Computed values

PET-OMAD-S (machine-learned potential) predicts that tetragonal Zr4CdGa [I422] has an average volume per atom of 20.7 A^3/atom.

WC gives tetragonal ordered In0.25Al0.75P [P-4m2] (under 1 GPa pressure) an average volume per atom of 21.3 A^3/atom.

r²SCAN predicts that hexagonal Fe3InSn2 [P6/mmm] (remark: not the ground state; doubtful) has an average volume per atom of 18.1 A^3/atom.

MS2 predicts that tetragonal VNi [P4/mmm] has an average volume per atom of 11.5 A^3/atom.

r²SCAN gives monoclinic Cu3Au2Sn [C2/m] (ε_biax = -2% in the (010) plane) an average volume per atom of 15.5 A^3/atom.

HSE06 predicts that cubic AuCu4Sb [F-43m] has an average volume per atom of 14.7 A^3/atom.

PBEsol gives monoclinic ordered Na0.25Li0.75HSe [C2] an average volume per atom of 18.9 A^3/atom.

MS-B86bl predicts that BaCa2Ta2O8 [R3m] has an average volume per atom of 16.3 A^3/atom.

r²SCAN predicts that cubic Nb2MnRu [Fm-3m] has an average volume per atom of 15.0 A^3/atom.

PBEsol predicts that rhombohedral MnHfCl6 [R-3] has an average volume per atom of 23.5 A^3/atom.

r2SCAN+D3(BJ)-ATM gives monoclinic La3As2 [C2/m] an average volume per atom of 33.5 A^3/atom.

optB88-vdW gives rhombohedral Cu2SnBr6 [R-3] (under 4 GPa pressure) an average volume per atom of 24.6 A^3/atom.

PET-OMat-S (machine-learned potential) gives C54 TiSi2 [Fddd] (-1.6% biaxial strain in the (100) plane) an average volume per atom of 13.8 A^3/atom. In experiments on unstrained TiSi2 (Fddd), the volume is 14.14 Å³/atom (diffraction).

r²SCAN gives triclinic ordered Ga0.2Sc0.6Al0.2N [P1] an average volume per atom of 12.9 A^3/atom.

MACE-MPA-0 (machine-learned potential) predicts that orthorhombic CdSiPAs [I212121] has an average volume per atom of 23.2 A^3/atom.

PBEsol predicts that trigonal Sc3NiPt2 [P-3m1] has an average volume per atom of 16.7 A^3/atom.

r2SCAN+SOC predicts that hexagonal TiNiGa [P-62m] has an average volume per atom of 13.6 A^3/atom. Experiment gives it a volume of 14.08 Å³/atom (diffraction).

r²SCAN gives trigonal V6CO2 [P-31m] an average volume per atom of 10.6 A^3/atom.

r2SCAN+D3(BJ) gives trigonal TiSnPtSe6 [P3m1] (ε_biax = +3.6% in the (0001) plane) an average volume per atom of 23.9 A^3/atom.

PET-OMat-S (machine-learned potential) predicts that tetragonal Ir2MgAl [P4/mmm] has an average volume per atom of 14.4 A^3/atom.

PET-MAD-S 1.6 (machine-learned potential) gives tetragonal In6AlN7 [I-4m2] an average volume per atom of 14.7 A^3/atom.

r2SCAN+D3(BJ) gives BaNb2O6 [C2/m] an average volume per atom of 15.5 A^3/atom. In the lab, BaNb2O6 (P21/c) shows a volume of 13.86 Å³/atom (diffraction).

MACE-MPA-0 (machine-learned potential) gives cubic HfCu3S4 [P-43m] an average volume per atom of 20.9 A^3/atom.

MACE-MPA-0 (machine-learned potential) predicts that rhombohedral strontium carbonate [R3m] (ε_[1-100] = -1%, uniaxial) has an average volume per atom of 13.6 A^3/atom. As measured, unstrained SrCO3 (Pnma) has a volume of 12.76 Å³/atom (diffraction).

BEEF-vdW predicts that TaNb3Ni2 [Amm2] has an average volume per atom of 15.7 A^3/atom.

r2SCAN+SOC predicts that trigonal LuAl2Si2 [P-3m1] (ε_biax = -0.8% in the (0001) plane) has an average volume per atom of 19.0 A^3/atom.

r²SCAN gives CsNaTeBr4Cl2 [C2] an average volume per atom of 39.7 A^3/atom.

r²SCAN predicts that tetragonal BaNiSn3 [I4mm] (ε_biax = +2% in the (001) plane) has an average volume per atom of 26.3 A^3/atom.

PBEsol predicts that cubic ordered Mg0.75Zn0.25O [Pm-3m] (ε_biax = +1% in the (001) plane) has an average volume per atom of 9.6 A^3/atom.

r2SCAN+rVV10 gives orthorhombic FeAu5 [Cmmm] an average volume per atom of 16.6 A^3/atom.

HSE12 predicts that NbCoPtSi2 [I-4m2] has an average volume per atom of 13.8 A^3/atom.

PBEsol gives hexagonal ScPdP [P-62m] an average volume per atom of 15.4 A^3/atom.